Simulation summary

Crystal	Symmetry	Case	Theory	Remark	Maximum zone-center phonon frequency (no LO-TO splitting) [1/cm]	observed
Br (bromine)	R-3m, #166	-	PET-MAD-S 1.6+D3(BJ) (machine-learned potential)	without LO-TO splitting	287	Br (Cmce): highest zone-centre phonon 301 cm⁻¹ (Raman spectroscopy)
Er3As2S	P-3m1, #164	at the lattice parameters of Sc3As2S	SevenNet-l3i5 (machine-learned potential)	without LO-TO splitting	305	-
AlTa	P6_3/mmc, #194	-	r2SCAN	without LO-TO splitting	339	-
Ta2Si (ditantalum silicide)	P-3m1, #164	-	LDA	without LO-TO splitting	428	-
HgAu2SiS3Se	Cm, #8	-	HSE06	without LO-TO splitting	520	-
Pt8Ta	I4/mmm, #139	-1.6% uniaxial strain parallel to [100]	EAM (force field)	without LO-TO splitting	150	-
AuPtLaAg	R3m, #160	-	PET-MAD-S 1.6 (machine-learned potential)	without LO-TO splitting	162	-
Nb3SeS8	C2/m, #12	-	rVV10	without LO-TO splitting	352	-
AlNbO4 (aluminium niobate)	C2/c, #15	-	PET-OMat-S (machine-learned potential)	without LO-TO splitting	777	-
SiGe	P3m1, #156	(0001) plane strained biaxially by +3%	PET-MAD-S 1.6 (machine-learned potential)	without LO-TO splitting	406	Si0.5Ge0.5 (diamond-type random alloy, Fd-3m): highest zone-centre phonon 490 cm⁻¹ (film, 300 K, Raman scattering)
ThLi2K2O4	C2/m, #12	(001) plane strained biaxially by -0.75%	PBEsol	without LO-TO splitting	562	-
NbTiLa2Ge2	P-4m2, #115	(001) plane strained biaxially by +1%	PBEsol	without LO-TO splitting	253	-
V3Ti2C4	C2/m, #12	-	PBEsol	without LO-TO splitting	749	-
Rb2ZrCl2Br4	C2/m	-	r2SCAN	without LO-TO splitting	305	-
AgAu3	Pmm2, #25	pressure: 3 GPa	PET-OMat-S (machine-learned potential)	without LO-TO splitting	153	-
anti-Ruddlesden-Popper Ca4Sb2O	-	-	PBEsol	without LO-TO splitting	342	-
MgLi2Br4	Cmmm, #65	sheared by +1.5% between the [100] and [001] axes	PBE0	without LO-TO splitting	336	-
CuAgBi	P63mc	-	HSE06	without LO-TO splitting	154	-
ZnMgGeSe4	I-4, #82	at the lattice parameters of ZnCdGeSe4	r2SCAN	without LO-TO splitting	280	-
HfZrNiS4	Cm	+2% biaxial strain in the (001) plane	PET-OMat-S+D3(BJ) (machine-learned potential)	without LO-TO splitting	387	-
SrBa4O5	I4/m, #87	sheared by +3.38% between the [110] and [001] axes	r2SCAN	without LO-TO splitting	309	-
HfZrNb2Ge2	I4mm	-	MACE-MPA-0 (machine-learned potential)	without LO-TO splitting	233	-
RhKO2	P-3m1, #164	-	HSE06	without LO-TO splitting	524	-
Ti3Ru	Immm	-	optB88-vdW	without LO-TO splitting	275	-
Bi3AuFe	P2_1/m, #11	-	PET-OMat-S (machine-learned potential)	without LO-TO splitting	227	-
CdSc2	Cmcm, #63	at the lattice parameters of Sc2Zn	PET-OMat-S (machine-learned potential)	without LO-TO splitting	268	-
Cu2Mg2Ba3As4	P-3m1, #164	-	r2SCAN	without LO-TO splitting	290	-
Hg2CdTeSSe	P2_1, #4	-	PET-MAD-S 1.6 (machine-learned potential)	without LO-TO splitting	260	-
LuBaO6Br	P312, #149	-	r2SCAN+D4	without LO-TO splitting	637	-
WP2 (tungsten diphosphide)	Cmc2_1, #36	(100) plane strained biaxially by -2%	r2SCAN	without LO-TO splitting	575	unstrained WP2 (Cmc21): highest zone-centre phonon 550 cm⁻¹ (single crystal, Raman scattering)
InMgTlCl6	P312, #149	-	HSE06	without LO-TO splitting	285	-
PtNbGe	P2_1/m, #11	-	HSE06	without LO-TO splitting	263	-